Calculated properties

| formula | space group | system | functional | remark | result | expt. |
|---|---|---|---|---|---|---|
| 4H-SiC | P63mc | -0.8% biaxial strain in the (0001) plane | PET-OMat-S+D3(BJ) (machine-learned potential) | - | V/N 10.1 Å^3/atom | unstrained SiC (24-layer polytype, R3m): volume = 10.37 Å³/atom (diffraction) |
| orthorhombic W3O8 (tungsten oxide) | Cmmm, no. 65 | biaxially strained by +1.5% in the (001) plane | PBE | doubtful | density of states within about 0.4 eV of the Fermi energy 0.338 states/eV per atom | - |
| trigonal CdZnS2 (cadmium zinc sulfide) | P3m1, no. 156 | - | vdW-DF-cx | - | V/N 22.5 Å^3/atom | - |
| WZ AlAs | - | - | PBEsol | - | calculated lowest direct band-gap energy E_dir 1.699 eV | AlAs (F-43m): smallest direct gap = 3.02 eV (298 K, at zone centre) |
| WMoSe2Te2 | P3m1 | -0.5% biaxial strain in the (0001) plane | r²SCAN+rVV10 | - | electron effective mass 0.45 m0 | - |
| trigonal InGaSe2 (indium gallium selenide) | P3m1, no. 156 | (0001)-plane biaxial strain: +1.5%, cell clamped out of plane | PBE+D3(BJ) | doubtful: the gap is so narrow that the bands may be inverted | electron effective mass 0.07 m0 | - |
| CrVS4 | P2/m | +1% biaxial strain in the (001) plane | PBE+D3(BJ) | - | first-shell V bond distance (max.) 2.346 Å; out-of-plane strain ε⊥ for the (001) orientation -0.953 % | - |
| tetragonal intermetallic Fe2IrPd | P4/mmm, no. 123 | biaxially strained by +1.6% in the (001) plane | r2SCAN | - | maximum spin magnetic moment on a single atom 3.293 μ_B | - |
| trigonal NbMo3S7Se | P3m1, no. 156 | - | PBE+D3(BJ) | - | ΔEf -0.99 eV/atom | - |
| orthorhombic Mo2CrN3 (molybdenum chromium nitride) | Cmc21, no. 36 | - | PBEsol | - | unit-cell parameter a 2.785 Å; lattice parameter b 14.52 Å; cell length c 5.462 Å; theoretical density 8.601 g/cc; nearest-neighbor distance averaged over all atoms 2.074 Å; minimum first-shell distance around Mo 2.095 Å | - |
| FePd6In | P4/mmm | - | PET-OMat-S (machine-learned potential) | - | GH 50.65 GPa; polycrystalline Young's modulus (Hill) 136.2 GPa; C11 185.7 GPa; C12 123.2 GPa; C13 128.1 GPa; C33 184.1 GPa | - |
| monoclinic CrTi2HfN4 (chromium titanium hafnium nitride) | P2/m, no. 10 | biaxially strained by -0.8% in the (001) plane | PET-OMat-S (machine-learned potential) | - | V/N 9.9 Å^3/atom | - |
| hexagonal intermetallic CaPd5 | P6/mmm, no. 191 | biaxially strained by -0.8% in the (0001) plane | PBEsol | - | out-of-plane strain ε⊥ for the (0001) orientation 0.586 % | - |
| orthorhombic SnGe3SSe3 | Pmm2, no. 25 | uniaxially strained by -0.75% along [001] | PBEsol | - | V/N 22.2 Å^3/atom | - |
| rhombohedral YSc2Al2As5 (yttrium scandium aluminum arsenide) | R3m, no. 160 | - | MACE-MPA-0 (machine-learned potential) | - | minimum optical phonon frequency ω_min at the Γ point (imaginary modes negative) 45.03 cm^-1 | - |
| tetragonal HfTi3O8 (hafnium titanium oxide) | P-4m2, no. 115 | biaxially strained by -0.5% in the (100) plane | PBEsol | - | calculated lowest direct band-gap energy E_dir 2.205 eV | - |